DFT results

Experimentally, LiLa2RuO6 (P21/c) has an ordered moment of 2.2 μB (for Ru, give or take 0.2, by neutron diffraction). r²SCAN+D3(BJ)-ATM predicts that double perovskite LiLa2RuO6 (remark: not the ground state) has a largest atomic spin magnetic moment of 1.581 μ_B.